DFT results

PBE run on hexagonal LaAl2B (space group P6222, No. 180), uniaxial strain ε = +2% along [11-20] finished: electronic DOS in a window of about ±0.4 eV centered on the Fermi energy = 0.486 states/eV per atom, E(ε) − E(0) = 2.368 meV/atom, uniaxial stress (tension positive) = 2.092 GPa
EAM (force field) run on cubic PtAu (space group Pm-3m, No. 221) finished: V/N = 17.1 Å³/atom
PBE run on cubic VC (space group Fm-3m, No. 225), in the TiC lattice finished: elastic stiffness coefficient c44 = 155.7 GPa, ν (Hill average) = 0.178, speed of sound (longitudinal, polycrystalline) = 8.547 km s⁻¹, v_t (polycrystal) = 5.350 km s⁻¹, θ_D from the mean sound velocity = 809.2 K; vs observed: unstrained VC (Fm-3m): Poisson's ratio = 0.22 (298 K)
MS2 run on trigonal Cu6SeS5 (space group P3m1, No. 156), sheared by +4.5% between the [0001] and [1-100] axes finished: electronic DOS in a window of about ±0.4 eV centered on the Fermi energy = 0.325 states/eV per atom
PBE run on monoclinic ordered Sn0.125Ge0.75Si0.125 (space group Pm, No. 6) finished: calculated energy gap = 0.00 eV
PBE run on PbZrO3 (space group Cmcm), +2.4% uniaxial strain along [100], other dimensions held finished: calculated energy gap = 2.24 eV
SevenNet-0 (machine-learned potential) run on hexagonal ordered Pd2Ge0.75Si0.25 (space group P-6m2, No. 187) finished: V/N = 15.1 Å³/atom
PET-OMAD-S (machine-learned potential) run on orthorhombic TiO2 (space group Pnma, No. 62), +1% biaxial strain parallel to (010) finished: V/N = 16.8 Å³/atom; vs observed: unstrained TiO2 (P42/mnm): volume = 10.41 Å³/atom (diffraction)
PBEsol run on delta-MoN (space group P63mc, No. 186) finished: a-axis lattice constant = 5.678 Å, lattice parameter c = 5.628 Å, density = 9.296 g/cm3, average nearest-neighbor distance ⟨d_NN⟩ = 2.133 Å, shortest Mo nearest-neighbor distance = 2.120 Å; vs observed: a = 5.737, c = 5.619 Å (powder, neutron diffraction); MoN (hexagonal): density = 9.18 g/cm³ (theoretical (full) density)
rev-vdW-DF2 run on rhombohedral Ge3BiGaTe6 (space group R3m, No. 160), under biaxial strain of +2.4% in the (0001) plane, other dimensions fixed finished: average nearest-neighbor distance ⟨d_NN⟩ = 2.925 Å, minimum first-shell distance around Ge = 2.856 Å, longest center-to-vertex distance in the Ge coordination polyhedron = 3.246 Å
r2SCAN+rVV10 run on beta-ZrNI finished: calculated min. direct gap = 2.146 eV
PET-OMat-S (machine-learned potential) run on tetragonal ordered NaMnAs0.5Sb0.5 (space group P4mm, No. 99) (remark: doubtful: it relaxed to a cell whose proportions differ from the given one's by over 8%) finished: V/N = 20.3 Å³/atom